DFT results

Formula  Space group  System  Method  Remark  Result  measured
B1 cadmium monoxide  -  -  r²SCAN  -  cell length a 4.724 Å; density 8.088 g/cm³; average distance from each atom to its closest neighbor 2.362 Å; distance from cadmium to the closest atom in its first coordination shell 2.362 Å; distance from Cd to its farthest first-shell neighbor 2.362 Å  a = 4.695 Å (NaCl type, slightly oxygen-deficient, about CdO0.995), density = 8.15 g/cm³ (293 K, crystalline)
Sc3Ni4Zn2 intermetallic  C2/m  same cell size and shape as Sc3Pd4Zn2  HISS+SOC  -  computed electronic band gap 0.00 eV  -
BSiTi3  Cmcm  -  r²SCAN  -  cell length a 3.342 Å; b lattice parameter 10.06 Å; unit-cell edge length c 8.427 Å; density 4.277 g/cm³; average distance from each atom to its closest neighbor 2.276 Å; distance from boron to the closest atom in its first coordination shell 2.176 Å  -
Au7Al  P-1  -  GGA-PBEsol  -  ΔEf -0.13 eV per atom  -
potassium astatide  P6_3/mmc  -  GGA-PBEsol  -  V/N 58.2 Å^3/atom  -
C4H6  C2/m  -  r2SCAN+D3(BJ)  doubtful  V/N 8.7 Å^3/atom  -
ZrRhGa intermetallic  P6_3/mmc  -  GGA-PBEsol  -  ΔEf -0.80 eV per atom  -
Bi2SbS2  C2/m  +1.5% biaxial strain in the (001) plane  CHGNet 0.3.0 (machine-learned potential)  -  energy relative to the unstrained structure 0.233 meV per atom; ⟨σ∥⟩ (tension positive) 0.087 GPa  -
RuFeCoGa intermetallic  F-43m  -  LDA  -  V/N 11.8 Å^3/atom  -
strontium manganese tungsten oxide (SrMnWO6)  P312  -  SevenNet-l3i5 (machine-learned potential)  without LO-TO splitting  maximum zone-center phonon frequency (no LO-TO splitting) 738 1/cm  -
AsB2Ga2N3  R3m  -  HLE16  doubtful: the gap is so narrow that the bands may be crossed or inverted  computed smallest direct gap 0.079 eV  -
C10HgMn2O10  P-1  at 1.5 GPa  optPBE-vdW  -  V/N 14.4 Å^3/atom  C10HgMn2O10 (P-1) at ambient pressure: volume = 16.19 Å³/atom (diffraction)